r2SCAN+rVV10 gives InB2N3 (Cmcm) an electron effective mass m* of 0.49 m₀. DFT (PBEsol) predicts that Sc₃YIn₂Ga₃N₉ (P31m) (uniaxial strain ∥ [11̄00]: -2%) has a unit cell dimension a of 5.436 Å, a c-axis lattice parameter of 7.733 Å, a calculated density of 6.524 g/cm^3, a mean nearest-neighbour distance of 2.157 Å, a shortest Ga–X distance (X in the first shell) of 2.051 Å and a longest Ga bond length in the first coordination shell of 2.318 Å. DFT (PBE) gives KNaLi₂Se₂ (P4mm) a calculated smallest valence-to-conduction band gap at the same k-point of 2.153 eV. PET-OMat-S (machine-learned potential) gives CuSrH₃ (Pm3̄m) (remark: without LO-TO splitting) an ω_max(Γ) of 976 cm-1. DFT (PBEsol) predicts that Sr₂HfTiO₆ (P4/mcc) has a heat of formation of -3.30 eV/atom. DFT (PBE) predicts that Sn₂Ge₂SSe₃ (R3̄m) ((0001)-plane biaxial strain: +2.4%) has a total energy per atom referenced to zero strain of 7.634 meV atom⁻¹ and a mean in-plane normal stress in the tension-positive convention of 2.015 GPa. DFT (PBE) predicts that YNi2Al3 (P6/mmm) (-4.5% biaxial strain in the (11-20) plane) (remark: doubtful: the average over energy may be far from the value at the Fermi level itself, and can even change the other way) has a DOS within ~0.4 eV of E_F of 0.483 states/eV per atom. rSCAN gives Mn₆Ga₂CN (P4/mmm) (uniaxial strain ∥ [001]: -1.5%) a DOS within ~0.2 eV of E_F of 0.566 states/eV per atom, a spin polarization ratio near the Fermi energy of -37.90 % and a largest on-site spin moment of 3.009 μ_B. DFT-LDA gives InF₃ (indium(III) fluoride) (Pm3̄m) ((110)-plane biaxial strain: -1%) an electron effective mass m* of 0.41 m₀. DFT (PBE) gives NbMoN₂ (P6̄m2) a DOS within ~0.2 eV of E_F of 0.458 states/eV per atom and an average Fermi velocity of 4.786 10⁵ m/s. PBE0@PBE predicts that As₃N₅ (Imm2) ((100)-plane biaxial strain: -2.4%) has a calculated E_g of 3.24 eV. DFT (PBEsol) predicts that a free-standing 2D crystal of TaSSe has a DOS within ~0.2 eV of E_F of 0.789 states/eV per atom. PET-OMat-S (machine-learned potential) gives FeCo₂Ni (C2/m) (uniaxial ε_[010] = +3%, ε_⊥ = 0) a total energy per atom referenced to zero strain of 8.924 meV atom⁻¹ and a uniaxial stress (tension positive) of 8.220 GPa. MACE-MPA-0 (machine-learned potential) predicts that KIn₂CSb (P4mm) (+3% biaxial strain parallel to (001), zero out-of-plane strain) has a total energy per atom referenced to zero strain of 10.55 meV atom⁻¹ and a mean in-plane normal stress in the tension-positive convention of 1.826 GPa. r2SCAN meta-GGA predicts that YGa3Te4 (I422) has a unit cell dimension a of 7.906 Å, a c-axis lattice parameter of 6.914 Å, a calculated density of 6.214 g/cm^3 and a mean nearest-neighbour distance of 2.897 Å. DFT (PBEsol) gives Bi₃TiAl₂O₉ (P4/mmm) a heat of formation of -2.14 eV/atom. r2SCAN meta-GGA gives Hf₂Ta₃C₅ (R3̄m) (under 4.5 GPa pressure) a DOS within ~0.2 eV of E_F of 0.235 states/eV per atom. DFT (PBE) predicts that α-germanium monotelluride has a volume per atom of 28.9 Å³ per atom. In the lab, GeTe (Fm-3m) shows a volume of 27.27 Å³/atom (diffraction). PET-MAD-S 1.6 (machine-learned potential) predicts that fluorite-type cobalt disilicide (+3% shear, axes [001] and [110]) has a total energy per atom referenced to zero strain of 3.009 meV atom⁻¹ and a τ of 2.597 GPa. DFT-LDA predicts that Ru₂RhAgAl₄ (R3̄m) has a heat of formation of -0.65 eV/atom. DFT (PBEsol) gives Mn3PtN (P-4m2) (-3.6% biaxial strain in the (001) plane) a unit cell dimension a of 3.712 Å, a c-axis lattice parameter of 3.909 Å, a calculated density of 11.53 g/cm^3, a mean nearest-neighbour distance of 2.027 Å, a shortest N–X distance (X in the first shell) of 1.861 Å and a longest N bond length in the first coordination shell of 1.955 Å. HSE03 gives a free-standing 2D crystal of Sn₂ZnO₃ (under an in-plane biaxial strain of +4%) an electron affinity (EA) of 2.61 eV. GW (G₀W₀@PBE) predicts that Al2PAs (R3m) (-3% uniaxial strain along [0001]) has a calculated smallest valence-to-conduction band gap at the same k-point of 2.773 eV. rigid-ion Morse (force field) predicts that TiSiO4 (P-421m) (on the lattice of GeSiO4) has a G_VRH of 168.5 GPa, a modulus of elasticity (Hill average) of 432.6 GPa, an elastic stiffness coefficient c11 of 494.7 GPa, an elastic stiffness coefficient c12 of 229.2 GPa, an elastic stiffness coefficient c13 of 229.6 GPa and an elastic stiffness coefficient c33 of 659.4 GPa.